DFT results

Ni5Ga3 (Cmmm), -1% axial strain in the [001] direction; DFT-PBEsol; cell volume per atom 11 Å3/atom [observed: unstrained Ni5Ga3 (Cmmm): volume = 11.92 Å³/atom (diffraction)]
ordered Hf0.5Zr0.5GeO4 (I-4), -1.5% biaxial strain parallel to (001); DFT-PBE; lattice parameter a 4.826 Å; length of lattice vector c 10.79 Å; ρ 7.176 g/cm³; average nearest-neighbor distance 1.839 Å; distance from zirconium to the closest atom in its first coordination shell 2.123 Å; distance from Zr to its farthest first-shell neighbor 2.303 Å
HgGeSe2, sheet; DFT-PBEsol; average nearest-neighbor distance 2.595 Å; distance between the outermost atomic planes 4.723 Å; lattice parameter a 4.116 Å; avg. NN distance at the Hg site (4 neighbors) 2.576 Å
Ni3BGe (I4/mcm); DFT-PBE; cell volume per atom 11 Å3/atom
ordered Hf0.5Zr0.5S2, 2D sheet; DFT (LDA); CBM depth below vacuum 5.5 eV
HfZrTiN3 (P3m1), +0.75% biaxial strain parallel to (0001); r2SCAN+rVV10; D(E) averaged from about 0.2 eV below to about 0.2 eV above EF 0.338 states/eV per atom
cubic calcium zirconate, at a pressure of 1.5 GPa; PET-OMat-S (machine-learned potential) (remark: without LO-TO splitting); highest phonon wavenumber at q = 0 (without LO–TO splitting) 594 cm⁻¹
BiScSeTe2, 2D sheet, +1.2% uniaxial strain along the shortest lattice vector; HSEsol; CBM depth below vacuum 4.5 eV
PdAuBi8 (C222), -3% biaxial strain in the (100) plane, other dimensions held; TPSS; D(E) averaged from about 0.2 eV below to about 0.2 eV above EF 0.572 states/eV per atom
Pb5SnS3Se3 (Cm); HSEsol; theoretical Eg^dir 0.402 eV
MoSiC2 (P3m1); DFT (LDA); cell volume per atom 11 Å3/atom
ordered Cd2PbS1.5Se1.5 (P3m1); PBEsol0; theoretical VBM–CBM gap 2.6 eV
MnBr2 (P-3m1); DFT (LDA) (remark: not the ground state); theoretical VBM–CBM gap 1.1 eV [observed: MnBr2 (P-3m1): band gap = 4.4 eV (film, 1 layer, 1.7 K, scanning tunnelling spectroscopy)]
ordered SnSe0.2Te0.8 (C2/m); PET-OMAD-S (machine-learned potential); cell volume per atom 30 Å3/atom
Hf2ZrCN2 (Imm2), -1% biaxial strain in the (001) plane; PET-OMAD-S (machine-learned potential); strain energy Es 3.812 meV per atom; average in-plane stress (tensile positive) -5.280 GPa
Cs3HI2 (P4/mmm); PBE+D3; cell volume per atom 58 Å3/atom